Mg2Al2Se5 (P-3m1): theory against experiment

Lattice constant a: calculated: HSE06+D3 3.86 Å; r²SCAN+D3(BJ) 3.859 Å | measured: 3.88 Å
Lattice constant c: calculated: r²SCAN+D3(BJ) 15.98 Å; HSE06+D3 16.13 Å | measured: 16 Å